[PET-OMat-S (machine-learned potential)] Ni2Fe3 (I4/mmm): volume per atom = 11 Å³/atom
[DFT-PBE] CoSc2 (I4/mcm): volume per atom = 19 Å³/atom; vs expt.: volume 19.04 Å³/atom (diffraction)
[PBE+D3(BJ)] Mo2WS2Se4 (Cm): volume per atom = 19 Å³/atom
[optB88-vdW] SnPbCl6 (C2): volume per atom = 31 Å³/atom
[MACE-MPA-0 (machine-learned potential)] Ni2Ge (dinickel germanide) (Pnma): volume per atom = 12 Å³/atom
[DFT-r2SCAN] GeSi3O8 (C2/m): volume per atom = 8 Å³/atom
[PET-OMAD-S (machine-learned potential)] ordered Si0.5Ge0.5 (Iba2): volume per atom = 19 Å³/atom
[DFT-PBE] NiSi2 (Fm-3m): volume per atom = 13 Å³/atom; vs expt.: volume 13.17 Å³/atom (diffraction)
[DFT (LDA)] ordered Cs0.25K0.75Cl (Im-3m): volume per atom = 26 Å³/atom
[DFT-PBE] ZrHfCo4Si3Ge (Amm2): volume per atom = 14 Å³/atom
[MACE-MPA-0 (machine-learned potential)] MgSiO3 (magnesium metasilicate) (R32): volume per atom = 9 Å³/atom; vs expt.: MgSiO3 (Pbca): volume 10.43 Å³/atom (diffraction)
[MACE-MPA-0 (machine-learned potential)] ordered Zr0.5Ti0.5Si (P21/m): volume per atom = 16 Å³/atom
[DFT-PBE] ordered Sn0.25Ge0.75 (R3m): volume per atom = 27 Å³/atom
[DFT-r2SCAN] In2Ag2Li (R-3m): volume per atom = 19 Å³/atom
[DFT-r2SCAN] In2GaAs2Sb (Imm2): volume per atom = 29 Å³/atom
[PET-OMAD-S (machine-learned potential)] GaPtCa (Pnma): volume per atom = 19 Å³/atom; vs expt.: volume 20.14 Å³/atom (diffraction)